Computed values

compound & space group & functional & cell volume per atom [Å^3/atom] & experimental value \\
\hline
LaPd2Ge2 & I4/mmm, No. 139 & PBEsol & 19 & - \\
bcc molybdenum & - & LDA & 15 & volume 15.58 Å³/atom (diffraction) \\